Calculated properties

According to DFT (r2SCAN), W3Mo2Ru3 in Pm (under an applied pressure of 20 GPa) has a density of states within about 0.2 eV of the Fermi level of 0.893 states/eV per atom.

According to DFT (r2SCAN), W2S3 in P2_1/m (biaxially strained by -0.5% in the (001) plane) has a density of states within about 0.2 eV of the Fermi level of 0.336 states/eV per atom, an energy relative to the unstrained cell of 0.728 meV/atom and a mean in-plane stress, positive in tension of -1.207 GPa.

According to LAK, TaPt6Sn in P4/mmm has a density of states within about 0.2 eV of the Fermi level of 0.448 states/eV per atom.

According to TM, UCu2P2 in P-3m1 (+0.75% biaxial strain in the (10-10) plane) has a density of states within about 0.2 eV of the Fermi level of 0.518 states/eV per atom, a spin polarisation near the Fermi level of 98.78 % and a largest spin moment on one atom of 1.980 μB. Measurements on unstrained UCu2P2 (P-3m1) find an ordered moment of 2 μB (for U).

According to v2-sregTM, CdOsBr6 in R-3 (remark: doubtful: the cells may be in different spin or electronic states, so their differences needn't come from the stated change) has a density of states within about 0.2 eV of the Fermi level of 0.958 states/eV per atom.

According to DFT (PBEsol), LuPt2Al2 in P4/nmm (+1% uniaxial strain along [110]) has a density of states within about 0.2 eV of the Fermi level of 0.464 states/eV per atom, an energy relative to the unstrained cell of 0.790 meV/atom and a uniaxial stress, positive in tension of 1.477 GPa.

According to DFT (LDA), Y4FeZn3 in P4/mmm has a density of states within about 0.2 eV of the Fermi level of 1.107 states/eV per atom, a spin polarisation near the Fermi level of -19.70 % and a largest spin moment on one atom of 0.999 μB.

According to r2SCAN+D3(BJ), V2PSe2 in R-3m has a density of states within about 0.2 eV of the Fermi level of 0.781 states/eV per atom.

At the rev-vdW-DF2+SOC level, FeSCl in C2/m shows a density of states within about 0.2 eV of the Fermi level of 0.486 states/eV per atom, a largest spin moment on one atom of 1.041 μB and a largest orbital moment on one atom, in size of 0.031 μB.

According to DFT (PBEsol), Ti5VAlC3 in R3m (+1% strain along the [0001] axis, no transverse cell relaxation) has a density of states within about 0.2 eV of the Fermi level of 0.602 states/eV per atom, a spin polarisation near the Fermi level of 16.67 % and a largest spin moment on one atom of 0.431 μB.

According to PBEsol+SOC, Mn3Pt4Cu in P4/mmm (remark: not the ground state) has a density of states within about 0.2 eV of the Fermi level of 0.766 states/eV per atom, a largest spin moment on one atom of 3.614 μB and a largest orbital moment on one atom, in size of 0.044 μB.

At the optB88-vdW level, HfPd in P4/nmm (+3% (110) biaxial strain, out-of-plane dimension fixed) shows a density of states within about 0.2 eV of the Fermi level of 0.935 states/eV per atom and a mean Fermi velocity of 2.244 10⁵ m/s.

At the DFT (PBEsol) level, CsMoTeO6 in P312 shows a density of states within about 0.2 eV of the Fermi level of 0.182 states/eV per atom.

According to hybrid DFT (HSE06), CTi2 in P-3m1 (constrained to the CV2 lattice) has a density of states within about 0.2 eV of the Fermi level of 0.365 states/eV per atom, a mean Fermi velocity of 4.166 10⁵ m/s, a shear modulus (Hill average) of 125.1 GPa, a Young's modulus (Hill average) of 330.8 GPa, an elastic constant C11 of 626.0 GPa and an elastic constant C12 of 149.9 GPa.

At the DFT (PBEsol) level, ReMoSe4 in Cmmm shows a density of states within about 0.2 eV of the Fermi level of 0.581 states/eV per atom.

According to DFT (PBEsol), PtTi4Al5 in P4/m has a density of states within about 0.2 eV of the Fermi level of 0.604 states/eV per atom.

At the vdW-DF level, Zr3S2Se2Te2 in P3m1 shows a density of states within about 0.2 eV of the Fermi level of 0.228 states/eV per atom.

At the r2SCAN+SOC level, Ti3Ir in Fm-3m (remark: not the ground state) shows a density of states within about 0.2 eV of the Fermi level of 0.666 states/eV per atom, a largest spin moment on one atom of 1.363 μB, a largest orbital moment on one atom, in size of 0.043 μB and an energy relative to the Pm-3n structure of -5.81 meV/atom.

According to DFT (r2SCAN), LuIn2 in P6/mmm has a density of states within about 0.2 eV of the Fermi level of 0.372 states/eV per atom, a mean Fermi velocity of 6.955 10⁵ m/s, a shear modulus (Hill average) of 28.98 GPa, a Young's modulus (Hill average) of 76.16 GPa, an elastic constant C11 of 96.59 GPa and an elastic constant C12 of 64.78 GPa.

At the r2SCAN+rVV10 level, PbHgSe2 in Amm2 (under an applied pressure of 2 GPa) shows a density of states within about 0.2 eV of the Fermi level of 0.251 states/eV per atom and a mean Fermi velocity of 4.713 10⁵ m/s.

According to DFT (LDA), Cd3HgS3Se in P4/mmm has a density of states within about 0.2 eV of the Fermi level of 0.187 states/eV per atom.

According to DFT (r2SCAN), FeCoPd5 in R3m has a density of states within about 0.2 eV of the Fermi level of 0.816 states/eV per atom, a spin polarisation near the Fermi level of -62.58 % and a largest spin moment on one atom of 3.247 μB.

According to SCAN, NiAg3 in P6_3/mmc has a density of states within about 0.2 eV of the Fermi level of 0.489 states/eV per atom.

According to DFT (LDA), WSiC2 in R3m (+0.8% uniaxial strain along [1-100]) has a density of states within about 0.2 eV of the Fermi level of 0.394 states/eV per atom and a mean Fermi velocity of 3.458 10⁵ m/s.

According to r2SCAN+D3(BJ), MgNSe3 in R-3 has a density of states within about 0.2 eV of the Fermi level of 0.150 states/eV per atom.

According to hybrid DFT (HSE06), VCu in P4/mmm has a density of states within about 0.2 eV of the Fermi level of 0.623 states/eV per atom and a mean Fermi velocity of 6.288 10⁵ m/s.

According to DFT (r2SCAN), ZrTaMo4 in Cmmm (sheared by +1.2% between the [010] and [001] axes) has a density of states within about 0.2 eV of the Fermi level of 0.512 states/eV per atom, an energy relative to the unstrained cell of 0.652 meV/atom and a shear stress of 0.992 GPa.

At the optPBE-vdW level, Hf2Ga3 in Cmcm shows a density of states within about 0.2 eV of the Fermi level of 0.350 states/eV per atom.

According to DFT (r2SCAN), TaN in P6_3/mmc (under an applied pressure of 1.5 GPa) has a density of states within about 0.2 eV of the Fermi level of 0.246 states/eV per atom and a mean Fermi velocity of 4.952 10⁵ m/s.

At the HISS level, VSnO2 in R-3m shows a density of states within about 0.2 eV of the Fermi level of 0.097 states/eV per atom, a spin polarisation near the Fermi level of 2.85 % and a largest spin moment on one atom of 1.702 μB.

At the DFT (LDA) level, ScSi2 in Cmcm shows a density of states within about 0.2 eV of the Fermi level of 0.361 states/eV per atom.

According to TM, CoNi2Se4 in C2/m has a density of states within about 0.2 eV of the Fermi level of 0.609 states/eV per atom.